Nb2CrSe4 [C2/m], +1% uniaxial strain along [100] by GFN1-xTB (tight binding) => atomic volume 17.2 Å³/atom; vs observed: unstrained Nb2CrSe4 (C2/m): volume 19.17 Å³/atom (diffraction)
tungstic oxide [P4/nmm, tetragonal] by PET-OMat-S (machine-learned potential) => atomic volume 14.3 Å³/atom; vs observed: volume 13.83 Å³/atom (diffraction)
InAlAsSb [P3m1, trigonal] by PBE+rVV10L => atomic volume 29.5 Å³/atom
GdH₃O₃ [P6₃/m, hexagonal] by MACE-MPA-0 (machine-learned potential) => atomic volume 9.2 Å³/atom; vs observed: volume 9.00 Å³/atom (diffraction)
Si₂CN₄ [Aea2, orthorhombic], ε_biax = +3.6% in the (001) plane by PBE+D3(BJ) => atomic volume 13.9 Å³/atom
GeSi₅ [C2/m, monoclinic] by Tersoff (force field) => atomic volume 20.4 Å³/atom
Zn₂SSe [P4̄m2, tetragonal], ε_biax = +1% in the (001) plane by PBE => atomic volume 22.0 Å³/atom
Cu₂FCl [P4/mmm, tetragonal], at p = 2 GPa by PBE+U => atomic volume 13.9 Å³/atom
WMoGeSi₃ [P4mm, tetragonal], ε_biax = -2% in the (001) plane by LDA => atomic volume 13.1 Å³/atom
NbCo2 [Fd-3m], +1% biaxial strain in the (111) plane by PBEsol => atomic volume 12.3 Å³/atom; vs observed: unstrained NbCo2 (Fd-3m): volume 12.95 Å³/atom (diffraction)
Zr₉WMn₃Ni [P6₃/mmc, hexagonal] by PBE => atomic volume 19.0 Å³/atom
willemite-II Si3N4 [I-43d], +3% uniaxial strain along [001] by PET-OMAD-S (machine-learned potential) => atomic volume 9.7 Å³/atom; vs observed: unstrained Si3N4 (P63/m): volume 10.39 Å³/atom (200 K, diffraction)
B₂NP [R3m, rhombohedral], ε_biax = +0.75% in the (0001) plane by GFN1-xTB (tight binding) => atomic volume 9.1 Å³/atom
GaB₂AsSb₂ [P3m1, trigonal] by PBE => atomic volume 20.3 Å³/atom
Mg₇Ti [Fm3̄m, cubic] by MACE-MPA-0 (machine-learned potential) => atomic volume 21.9 Å³/atom
Ta₅N₆ [P6₃/mcm, hexagonal] by PBE => atomic volume 11.2 Å³/atom; vs observed: volume 10.92 Å³/atom (diffraction)
zinc-blende boron monophosphide [F4̄3m, cubic], ε_biax = +3% in the (001) plane by PBE => atomic volume 12.3 Å³/atom; vs observed: unstrained BP (F-43m): volume 11.68 Å³/atom (diffraction)
tantalum monoarsenide [P6₃/mmc, hexagonal] by PBE => atomic volume 17.6 Å³/atom
cubic tricesium antimonide, at p = 0.5 GPa by PBEsol => atomic volume 44.5 Å³/atom
B2 MgSc [Pm3̄m, cubic] by PBE => atomic volume 23.3 Å³/atom
PdPtSn₈ [C222, orthorhombic], uniaxial strain ε = +3% along [100] by PBEsol => atomic volume 23.8 Å³/atom
TaWCo₆ [P4/mmm, tetragonal] by r2SCAN => atomic volume 11.5 Å³/atom
rutile VO2 [P42/mnm] by LDA => atomic volume 9.3 Å³/atom; vs observed: volume 9.77 Å³/atom (diffraction)
Sn₄Ge₃ [C2/m, monoclinic], at p = 6 GPa by PBE => atomic volume 23.1 Å³/atom